First-principles data

Within r²SCAN, Bi3CuTi5 (space group P63/mcm, #193) is found to have a cell volume per atom of 18.7 Å³/atom.

AcZrNbO6 (space group C2/m) was studied in PBE0, where its cell volume per atom equals 15.0 Å³/atom.

Within r²SCAN, HgZnBe2S4 (space group I-42m) is found to have a cell volume per atom of 18.2 Å³/atom.

Mo3Mg2O8 (space group P63mc, #186) was studied in r2SCAN+U, where its cell volume per atom equals 11.0 Å³/atom. When it is measured, the volume is 10.93 Å³/atom (293 K, diffraction).

Within r2SCAN+rVV10, La4GeSe3 (space group Pm-3m) is found to have a cell volume per atom of 28.7 Å³/atom.

Within r²SCAN, HgPtMg2 (space group Fm-3m, #225) is found to have a cell volume per atom of 17.5 Å³/atom.

Within r²SCAN, ZnHg2Te2Se (space group Imm2, #44) is found to have a cell volume per atom of 30.8 Å³/atom.

Within r²SCAN, Hg2GaC (space group P21/c) is found to have a cell volume per atom of 21.0 Å³/atom.

Within HSE06, AlLaN2 (space group I-42d, #122) is found to have a cell volume per atom of 14.0 Å³/atom.

rhombohedral calcium uranate was studied in r2SCAN+U, where its cell volume per atom equals 12.7 Å³/atom.

Pd2PtP4S2 (space group P21/c) was studied in r2SCAN+rVV10, where its cell volume per atom equals 17.7 Å³/atom.

V10K5O27F (space group Pm, #6) was studied in r²SCAN, where its cell volume per atom equals 15.4 Å³/atom.

Al2SeO6 (space group Pnnm, #58) was studied in r²SCAN, where its cell volume per atom equals 9.4 Å³/atom.

Al3RuRe4 (space group P4/mmm, #123) was studied in PBEsol, where its cell volume per atom equals 13.9 Å³/atom.

VKCl6 (space group I-4, #82) was studied in r2SCAN+rVV10, where its cell volume per atom equals 26.5 Å³/atom.

PtIr4OsTa3Y3Sb6 (space group Pmm2, #25) was studied in r²SCAN, where its cell volume per atom equals 21.5 Å³/atom.